Calculated properties

FeZnSi2O6 in C2/c
functional: PBE+U
magnetization M: 0.40 μ_B/atom

O6 Pb2 Ru1 Zr1 in P4/mmm, no. 123
functional: PBE
magnetization M: 0.17 μ_B/atom

Co1 Pd1 in Pm, no. 6
functional: PBEsol
magnetization M: 1.06 μ_B/atom
measured: Co1 Pd1 (alloy, Fm-3m): saturation moment per atom 1.165 μB (magnetic induction)

FeCo2Si in Fm-3m
functional: PBE
magnetization M: 1.36 μ_B/atom
measured: saturation moment per atom 1.49 μB

Ba2MnSnO6 in P-3m1
functional: PBE
magnetization M: 0.30 μ_B/atom

CaCu5-type GdCo₅, uniaxial [0001] strain of -4.5%
functional: LAK
magnetization M: 2.57 μ_B/atom
measured: unstrained GdCo5 (P6/mmm): saturation moment per atom 0.2 μB

Cu4 Fe1 In1 La1 in R3̄m, no. 166
functional: PBE
magnetization M: 0.00 μ_B/atom

Li2FeP2S6 in P312
functional: PBEsol+U
magnetization M: 0.36 μ_B/atom

CoCrO4 in Pnma, +1.5% shear strain between [001] and [100]
functional: PBEsol
magnetization M: 0.13 μ_B/atom

Cr1 P1 Zr1 in Pnma, no. 62
functional: PBE
magnetization M: 0.00 μ_B/atom

Cr1 O2 Pt1 in R3̄m, no. 166, at the lattice parameters of PtCoO₂
functional: PBEsol
magnetization M: 0.73 μ_B/atom

pyrolusite (manganese(IV) oxide)
functional: LDA
remark: not the ground state
magnetization M: 0.90 μ_B/atom